* tetragonal LaCoGe3 [I4mm]: vdW-DF-cx unit-cell parameter a 4.313 Å, lattice constant c 9.785 Å [measured: a = 4.351, c = 9.872 Å (tetragonal BaNiSn3 type, 300 K, powder X-ray diffraction)]
* bromellite (BeO): LDA unit-cell parameter a 2.665 Å, lattice constant c 4.329 Å [measured: a = 2.695, c = 4.39 Å (wurtzite)]
* monoclinic Ba6SbB3S12 [P2_1/c]: revPBE (remark: it relaxed far from the starting structure) unit-cell parameter a 13.281 Å, b-axis length 21.519 Å, lattice constant c 8.750 Å, lattice parameter β 102.65 degrees
* orthorhombic CsYCdSe3 [Cmcm]: revTPSS unit-cell parameter a 4.262 Å, b-axis length 16.173 Å, lattice constant c 11.077 Å [measured: a = 4.239, b = 15.819, c = 11.064 Å (153 K, diffraction, on the paper's own axes)]
* 1T-ZrS2: MS2 unit-cell parameter a 3.677 Å, lattice constant c 6.224 Å [measured: a = 3.68, c = 5.85 Å (CdI2 type)]
* monoclinic K2CuGa3Se6 [C2/c]: RPBE unit-cell parameter a 11.372 Å, b-axis length 11.411 Å, lattice constant c 21.590 Å, lattice parameter β 97.65 degrees
* AlB2-type ScB2: r²SCAN unit-cell parameter a 3.142 Å, lattice constant c 3.526 Å [measured: a = 3.146, c = 3.517 Å (AlB2 type)]
* Ruddlesden–Popper Sr3Ti2O7: r2SCAN0 unit-cell parameter a 3.878 Å, lattice constant c 20.227 Å [measured: a = 3.898, c = 20.341 Å (powder, 300 K, X-ray diffraction)]
* alpha-PdSn2: HSE06+D3 unit-cell parameter a 6.446 Å, lattice constant c 23.754 Å [measured: a = 6.49, c = 24.39 Å (low-temperature, tI48)]
* NiPS3 [C2/m]: GGA-PBE unit-cell parameter a 5.830 Å, b-axis length 10.093 Å, lattice constant c 7.640 Å, lattice parameter β 105.58 degrees [measured: a = 5.811, b = 10.089, c = 6.628 Å (monoclinic layered, on the paper's own axes)]
* gray As [R-3m]: rev-vdW-DF2 unit-cell parameter a 3.805 Å, lattice constant c 10.603 Å [measured: a = 3.768, c = 10.574 Å (arsenic type)]
* tetragonal NdAlGe [I4_1md]: vdW-DF2 unit-cell parameter a 4.404 Å, lattice constant c 14.901 Å [measured: a = 4.236, c = 14.657 Å (LaPtSi-type tetragonal, 300 K, powder XRD)]
* tetragonal LiYF4 [I4_1/a]: HSE06+D3 unit-cell parameter a 5.124 Å, lattice constant c 10.678 Å [measured: a = 5.164, c = 10.741 Å (diffraction)]
* tetragonal HgIn2Te4 [I-42m]: BLYP unit-cell parameter a 6.505 Å, lattice constant c 13.463 Å [measured: a = 6.186, c = 12.37 Å (defect stannite)]
* HgIn2Se4 [I-4]: revTPSS unit-cell parameter a 5.931 Å, lattice constant c 11.615 Å [measured: a = 5.764, c = 11.8 Å (defect chalcopyrite, 298 K)]
* zinc-blende ZnSe [F-43m]: vdW-DF2 unit-cell parameter a 5.895 Å [measured: a = 5.668 Å (sphalerite, 298 K)]